Computed values

GGA-PBEsol run on (100) Si2CGe surface (Pmn21), slab thickness = 6.7 Å finished: surface energy γ = 1.25 J/m²
LAK run on (11-20) NaNCO surface (R3m), slab thickness = 3.5 Å finished: ionization potential = 6.90 eV
GGA-PBEsol run on CdSnHg2TeS3 (I4/mmm) finished: crystallographic density Dx = 7.796 g cm⁻³, mean nearest-neighbour (NN) spacing = 2.761 Å, lattice parameter a = 5.650 Å, unit cell dimension c = 22.85 Å, mean nearest-neighbour (NN) distance of tellurium for a coordination number of 6 = 2.884 Å, mean nearest-neighbour (NN) distance of sulfur for a coordination number of 6 = 2.823 Å
GGA-PBE run on AgFeMo2O8 (P2), neutral Cu interstitial, 24-atom cell, from the pure elements (remark: not the ground state) finished: defect formation enthalpy ΔHf = 1.13 eV
GGA-PBEsol run on PbGeSi14 (P-42m), neutral Si interstitial, supercell of 32 atoms finished: maximum host-atom displacement Δr_max = 2.254 Å
r²SCAN run on (100) CdZn2S2Se surface (I-4m2), slab thickness = 4.0 Å finished: computed lowest direct bandgap = 2.657 eV
GGA-PBE run on AgLiCl2 (R-3m), (10-10) surface, 7.5 Å film finished: conduction band minimum below the vacuum level = 4.01 eV
GGA-PBEsol run on C14 YOs2 (P63/mmc), Hf-for-Y substitution, 1 out of 12 finished: average DOS within approximately ±0.4 eV of the Fermi level = 0.925 states/eV per atom
PBE+D2 run on ordered Ge1.5Si1.5N4 (C2), neutral Ge monovacancy (site 2 of 2), 28-atom supercell, referenced to the pure elements (remark: doubtful: it includes the strain energy of another functional's geometry) finished: defect formation enthalpy ΔHf = 8.33 eV
GGA-PBEsol run on Sc6CdIn (P-6m2) finished: lattice parameter a = 6.327 Å, unit cell dimension c = 5.125 Å
MACE-MPA-0 (machine-learned potential) run on CaBe2Ge2 (P4/nmm), neutral Ca interstitial, 30-atom supercell, referenced to the pure elements finished: defect formation enthalpy ΔHf = 4.06 eV
r2SCAN+D3(BJ) run on demicheleite-(I) (BiSI) finished: computed largest energy gap near the Fermi level = 2.112 eV, computed energy gap between occupied and unoccupied states = 2.112 eV; vs measured: band gap = 1.5 eV (powder, room-temperature diffuse reflectance)
GGA-PBEsol run on α-MoTe2, 2D sheet, 3-layer finished: computed lowest direct bandgap = 1.038 eV; vs measured: MoTe2 (P63/mmc): smallest direct gap = 1.06 eV (roughly, as the A exciton's energy, at an unstated temperature, by spectroscopic ellipsometry, on exfoliated multilayer flakes)
optB88-vdW run on wurtzite MgO, neutral Mg monovacancy, supercell size: 48 atoms, chemical potential limit: O-rich (remark: doubtful: it includes the strain energy of another functional's geometry) finished: defect formation enthalpy ΔHf = 3.21 eV
r²SCAN run on (100) Ruddlesden–Popper KLaTiO4 surface, slab thickness = 9.5 Å finished: computed lowest direct bandgap = 2.991 eV; vs measured: bulk KLaTiO4 (P4/nmm): band gap = 4.09 eV (powder)
r2SCAN0 run on W3MoSe7Te (Cm), neutral Mo-on-Se antisite (site 3 of 7), 24-atom cell finished: computed largest energy gap near the Fermi level = 1.744 eV, computed energy gap between occupied and unoccupied states = 1.744 eV, net μ_spin per cell = 2 μ_B, maximum spin magnetic moment on a single atom = 1.946 μ_B
PET-OMat-S (machine-learned potential) run on (10-10) ε-TaN surface (P-62m), slab thickness = 7.5 Å finished: surface energy γ = 2.13 J/m²
GGA-PBE run on Sn3CGe2 (P3m1), Al-for-Sn substitution (next to 4 Ge), 1 out of 12 finished: average DOS within approximately ±0.4 eV of the Fermi level = 0.176 states/eV per atom
PET-OMat-S (machine-learned potential) run on Na (Im-3m) finished: cell volume per atom = 36.9 Å3/atom; vs measured: volume = 37.98 Å³/atom (78 K, diffraction)
GGA-PBEsol run on Hf2TiCN2 (P3m1), neutral Hf monovacancy (next to 6 N), 24-atom supercell, referenced to the pure elements finished: defect formation enthalpy ΔHf = 3.67 eV
PBE+D3 run on beta-Ge3N4, neutral N monovacancy (site 1 of 2), supercell of 28 atoms (remark: doubtful) finished: net μ_spin per cell = 0.426 μ_B, maximum spin magnetic moment on a single atom = 0.050 μ_B
GGA-PBE run on Cd2Zn3S4Se (Cm) finished: lattice parameter a = 6.935 Å, b = 4.004 Å, unit cell dimension c = 16.79 Å
GGA-PBE run on Na2Pt4Se3S3 (Cm) finished: mean nearest-neighbour (NN) distance of sodium for a coordination number of 6 = 3.155 Å
GGA-PBE run on InGaAl4P6 (P3m1) finished: electron band mass = 0.35 m_e